At the PBEsol level, 1T-LiTiS₂ [No. 164] shows a volume of 15 Å^3/atom. Experimentally, LiTiS2 (P-3m1) has a volume of 16.03 Å³/atom (diffraction).
According to r²SCAN, tetragonal K₂PdH₄ [No. 139] has a cell parameter a of 5.826 Å, a c-axis length of 7.609 Å, a ρ of 2.426 g cm⁻³ and an average nearest-neighbor distance of 1.987 Å.
At the SCAN level, monoclinic In₃GaAlSb₅ [No. 8] (remark: doubtful: it includes the strain energy of another functional's geometry) shows a formation energy per atom of -0.2 eV/atom.
At the SevenNet-0 (machine-learned potential) level, KSrTiBiO6 [F-43m] shows a volume of 14 Å^3/atom.
At the PBEsol level, Ga6SbBi5 [Cm] (-4.5% uniaxial strain along [010], other dimensions held) shows an average nearest-neighbor distance of 2.666 Å, a minimum distance from Bi to its nearest neighbors of 2.679 Å and a longest center-to-vertex distance in the Bi coordination polyhedron of 2.716 Å.
According to PBE, rhombohedral MnCoC₂O₆ [No. 148] (-1.5% biaxial strain in the (0001) plane) has a cell parameter a of 4.673 Å, a c-axis length of 15.64 Å, a ρ of 3.939 g cm⁻³, an average nearest-neighbor distance of 1.467 Å, a minimum distance from O to its nearest neighbors of 1.298 Å and a longest center-to-vertex distance in the O coordination polyhedron of 1.298 Å.
According to PBEsol, orthorhombic PbHfO₃ [No. 38] (remark: doubtful: it includes the strain energy of another functional's geometry) has a formation energy per atom of -2.7 eV/atom.
According to GW (G₀W₀@PBEsol), ZrO2 [P42/nmc] has a theoretical Eg (direct) of 5.738 eV. In experiments on ZrO2 (tetragonal, P42/nmc), the smallest direct gap is 5.87 eV (film, nanostructure, 5 nm layers in Al2O3 nanolaminate, Al2O3 absorption subtracted, optical transmission and reflection).
According to PBE, orthorhombic TiCoCu₂ [No. 47] (+1.5% uniaxial strain along [100]) has a cell parameter a of 2.631 Å, a b of 3.905 Å, a c-axis length of 4.896 Å, a ρ of 7.720 g cm⁻³, an average nearest-neighbor distance of 2.402 Å and a minimum distance from Co to its nearest neighbors of 2.448 Å.
At the PBE level, orthorhombic Mg₂ZnO₃ [No. 71] (+2% biaxial strain in the (010) plane) (remark: without LO-TO splitting) shows a top zone-centre optical mode of 489 1/cm.
According to PBE, CrMn3Zn4 [P4/mmm] (remark: not the ground state) has a maximum spin magnetic moment on a single atom of 2.897 μ_B.
According to PBE, Ni3AgCu2Sn2 [Cmmm] (+0.8% biaxial strain in the (100) plane) has a longest center-to-vertex distance in the Sn coordination polyhedron of 2.922 Å and a strain perpendicular to the (100) plane of -1.058 %.
At the PBEsol level, monoclinic TaNbO₅ [No. 6] (+1.5% biaxial strain in the (001) plane, other dimensions held) shows a theoretical Eg (direct) of 2.138 eV.
At the PET-OMAD-S (machine-learned potential) level, rhombohedral NbMoN₂ [No. 166] (remark: doubtful: it relaxed to a cell whose proportions differ from the given one's by over 8%) shows a minimum optical phonon frequency ω_min at the Γ point (imaginary modes negative) of -246.3 1/cm.
According to LDA, hexagonal MnTe [No. 194] (at 6 GPa) has a magnetic moment per atom of 0.0 μ_B/atom.
According to PBE, Sc3Ga3WO12 [R3] (on the lattice of In3Ga3WO12) has an average nearest-neighbor distance of 1.957 Å and an average nearest-neighbor distance at the 7-coordinate Sc site of 2.251 Å.
At the PBE level, tetragonal Mg₂Ni₂Sn [No. 127] shows an electronic DOS in a window of about ±0.2 eV centered on the Fermi energy of 0.605 states/eV per atom.
According to r²SCAN, Sn2GeSi [Pmm2] (+1.5% biaxial strain in the (100) plane) has a longest center-to-vertex distance in the Ge coordination polyhedron of 2.673 Å and a strain perpendicular to the (100) plane of -0.786 %.
According to PBE, hexagonal HfCoB [No. 189] (remark: doubtful: it includes the strain energy of another functional's geometry) has a formation energy per atom of -0.7 eV/atom.
According to PBEsol, Ag2NiSn [Pmm2] (+3% biaxial strain in the (001) plane) has a longest center-to-vertex distance in the Ni coordination polyhedron of 3.092 Å and a strain perpendicular to the (001) plane of -3.849 %.
At the PBEsol level, cubic Sc₂PdIn [No. 216] shows a formation energy per atom of -0.5 eV/atom.
According to PBE, cubic MnGa₄ [No. 229] (+2.4% biaxial strain in the (001) plane) has a maximum spin magnetic moment on a single atom of 1.374 μ_B, a ΔE vs. the undeformed cell of 10.37 meV/atom and a mean in-plane stress σ∥ (positive = tensile) of 3.882 GPa. Measurements on MnGa4 (Im-3m) find an ordered moment of 0.8 μB (for Mn, at 1.5 K, by neutron powder diffraction, on a polycrystal).
At the PBE level, monoclinic ZrPtS₄ [No. 10] shows a CBM effective mass of 0.43 m₀.
At the LDA level, monoclinic Ta₃NbO₁₀ [No. 6] (+1.2% biaxial strain in the (001) plane) shows a cell parameter a of 5.689 Å, a b of 3.563 Å, a c-axis length of 11.72 Å, a ρ of 5.562 g cm⁻³, an average nearest-neighbor distance of 1.848 Å and a minimum distance from Ta to its nearest neighbors of 1.801 Å.